Compound, Symmetry, System, Method, Remark, Result, experiment
ZrGeSb, P4/nmm, +1% uniaxial strain along [001], HISS, -, D(E) averaged from about 0.2 eV below to about 0.2 eV above EF 0.273 states/eV per atom; E_strained − E_unstrained 1.324 meV per atom; stress along the uniaxial loading direction (positive for tension) 2.136 GPa, -
Rb2PtSe2, Immm, +2.4% biaxial strain parallel to (100), r2SCAN, without LO-TO splitting, top zone-centre optical mode 210 cm^-1, -
LaAuGe, P-6m2, -, r2SCAN, -, D(E) averaged from about 0.2 eV below to about 0.2 eV above EF 0.553 states/eV per atom; mean magnitude of the group velocity on the Fermi surface 3.121 10⁵ m/s; direction-averaged ωp 2.905 eV; Drude plasma frequency for light polarized in the basal plane 3.046 eV; Drude ħω_p (c-axis component) 2.601 eV; direction-averaged ρλ 24.02 10⁻¹⁶ Ω m², -
Ti3Pt3Pb2Si, P3m1, -, WC, -, calculated minimum vertical band gap 1.087 eV, -
ordered Hg0.25Mg0.75Se0.75Te0.25, P3m1, -1.2% biaxial strain parallel to (11-20), PBEsol+D3, -, V/N 27.3 Å³/atom, -
dhcp Pd, P63/mmc, -, MS2, -, mean magnitude of the group velocity on the Fermi surface 2.484 10⁵ m/s, -
TaMoAu2, Pmmm, -, MS2, -, D(E) averaged from about 0.2 eV below to about 0.2 eV above EF 0.873 states/eV per atom; mean magnitude of the group velocity on the Fermi surface 4.379 10⁵ m/s, -
CoB2, Pmmn, -, HSE06, without LO-TO splitting, top zone-centre optical mode 783 cm^-1, -
Sc3BiSeTe5, Cm, -2% biaxial strain in the (100) plane, r2SCAN+rVV10, -, V/N 29.5 Å³/atom, -
CuPt-ordered InAlP2, R3m, -, evGW0@r2SCAN, -, calculated minimum vertical band gap 2.600 eV, "Al0.5In0.5P (alloy, F-43m): smallest direct gap = 2.69 eV (film, 5 K)"
BeCd2O3, Imm2, -2.4% biaxial strain in the (001) plane, r2SCAN, -, E_strained − E_unstrained 5.376 meV per atom; mean in-plane stress σ∥ (positive = tensile) -3.003 GPa, -
CaMnAs, P4/nmm, -, HSE06+D3(BJ), -, D(E) averaged from about 0.2 eV below to about 0.2 eV above EF 0.146 states/eV per atom; electron spin polarization in an energy window around EF -98.83 %; largest atomic spin magnetic moment 4.198 Bohr magnetons, -
Rh3Al, P4/mbm, -, r2SCAN, -, V/N 13.7 Å³/atom, -
Fe9Zn2Cd, Cmmm, -, PBEsol, doubtful: the cell and its end members may not have kept one structure, "energy of mixing ΔE_mix (reference states: Fe3Zn and Fe3Cd, both in space group P4/mmm) 31.64 meV per atom", -
Cs5H3F2, C2/m, -, PBEsol, -, formation energy from the elements -1.18 eV per atom, -
Ba4H4At3Cl, I4mm, -, PBEsol, -, V/N 28.1 Å³/atom, -
BaAu2Ga2, I4/mmm, -, HSE06, -, V/N 23.5 Å³/atom, -
MgPtPdSn, F-43m, -, PBEsol, -, formation energy from the elements -0.68 eV per atom, -
Ga3PAs2, I4/mmm, -, r2SCAN, -, formation energy from the elements -0.03 eV per atom, -
2H-YCuO2, P63/mmc, -, vdW-DF3-opt1, -, calculated minimum vertical band gap 2.773 eV, -
GaAl3N3As, P3m1, -, r2SCAN, -, D(E) averaged from about 0.2 eV below to about 0.2 eV above EF 0.069 states/eV per atom, -
Ag4AuSn, C2, -3.6% uniaxial deformation along [001], PET-MAD-S 1.6 (machine-learned potential), -, V/N 18.2 Å³/atom, -
CdHg2STe2, P3m1, -, PET-OMat-S (machine-learned potential), -, formation energy from the elements -0.26 eV per atom, -
KAgH3, I4/mmm, -, PET-OMat-S (machine-learned potential), without LO-TO splitting, top zone-centre optical mode 1455 cm^-1, -